In experiments on unstrained RuGe (B20 cubic, P213), the band gap is 0.15 eV (ceramic, electrical resistivity).
Task: estimate the HSE06@PBE result for B20 RuGe [P213] (+0.75% biaxial strain in the (001) plane) (remark: doubtful: the step to a band edge, which was taken from another method's bands, may not hold here).
Answer: calculated band gap 0.17 eV